MS0 predicts that Hf4Pt2In5 (space group P2/m) has a theoretical band gap of 0.00 eV. r²SCAN gives Ti<sub>2</sub>TaGe<sub>3</sub> (space group Cmmm) a density of 8.437 g/cm³, a mean distance to the nearest neighbour of 2.612 Å, a lattice constant a of 4.727 Å, a lattice constant b of 10.99 Å, a lattice constant c of 3.747 Å and a mean distance from the Ge site to its 12 nearest neighbours of 2.876 Å. GGA-PBEsol gives CsH5P2O8 (space group P-1) (+3% biaxial strain in the (100) plane, other dimensions held) a mean electron mass of 0.51 m_e. GGA-PBEsol gives NiGa<sub>2</sub> (space group P4/mmm) a volume of 14.9 Å³/atom. Measurements on MoSe2 (P63/mmc) find an electron mass of 0.8 m_e (monolayer). GGA-PBEsol gives MoSe2 (space group P-6m2) (at 2 GPa) a mean electron mass of 0.53 m_e. r²SCAN gives Mn<sub>5</sub>B<sub>2</sub>Si (space group I4/mcm) a density of states within about 0.4 eV of the Fermi level of 0.528 states/eV per atom, a spin polarisation near the Fermi level of 45.43 % and a largest spin moment on one atom of 2.265 μB. GGA-PBEsol predicts that Y<sub>2</sub>Zn<sub>2</sub>In (space group P4/mbm) has an energy of formation of -0.47 eV/atom. Measurements on C38H40Cl6N6O2S2 (P-1) at ambient pressure find a volume of 11.05 Å³/atom (173 K, diffraction). PET-OMAD-S+D3(BJ) (machine-learned potential) gives C<sub>38</sub>H<sub>40</sub>Cl<sub>6</sub>N<sub>6</sub>O<sub>2</sub>S<sub>2</sub> (space group P-1) (at 2 GPa) a volume of 9.1 Å³/atom. PET-MAD-S 1.6+D3(BJ) (machine-learned potential) gives silver(I) cyanide (space group P6mm) (remark: doubtful: it relaxed to a cell whose proportions differ from the given one's by over 8%) an elastic constant C11 of 22.40 GPa, an elastic constant C12 of 9.47 GPa, an elastic constant C13 of -0.60 GPa, an elastic constant C33 of 498.5 GPa and an elastic constant C44 of -4.64 GPa. r²SCAN predicts that Ti<sub>5</sub>Zr (space group Amm2) has a density of 4.974 g/cm³, a mean distance to the nearest neighbour of 2.907 Å, a lattice constant a of 4.720 Å, a lattice constant b of 3.003 Å, a lattice constant c of 15.57 Å and a mean distance from the Zr site to its 14 nearest neighbours of 3.164 Å. GGA-PBEsol predicts that MgAg<sub>2</sub>SnSe<sub>4</sub> (space group I-42m) (biaxially strained by +1.5% in the (110) plane) has a volume of 27.1 Å³/atom. GGA-PBEsol gives RbSc5Te8 (space group C2/m) (-1% uniaxial strain along [100]) an energy relative to the unstrained cell of 0.432 meV/atom and a uniaxial stress, positive in tension of -0.431 GPa. PBE0 predicts that LuTaS<sub>4</sub> (space group P2/c) has a theoretical smallest direct gap of 2.549 eV and a median energy of the optical transitions of 5.948 eV. PET-OMat-S (machine-learned potential) gives Zr4Au4AlGa3 (space group P-43m) (+1% uniaxial strain along [001]) an energy relative to the unstrained cell of 0.657 meV/atom and a uniaxial stress, positive in tension of 1.009 GPa. MACE-MPA-0 (machine-learned potential) gives NiVO4 (space group C2/m) a shear modulus (Hill average) of 41.67 GPa, a Young's modulus (Hill average) of 109.3 GPa, a Poisson's ratio (Hill average) of 0.311, a longitudinal speed of sound in a polycrystal of 6.096 km/s, a transverse speed of sound in a polycrystal of 3.191 km/s and an elastic Debye temperature of 467.5 K. r2SCAN-L predicts that CaMn<sub>2</sub>NP (space group Cmcm) has a theoretical band gap of 0.00 eV.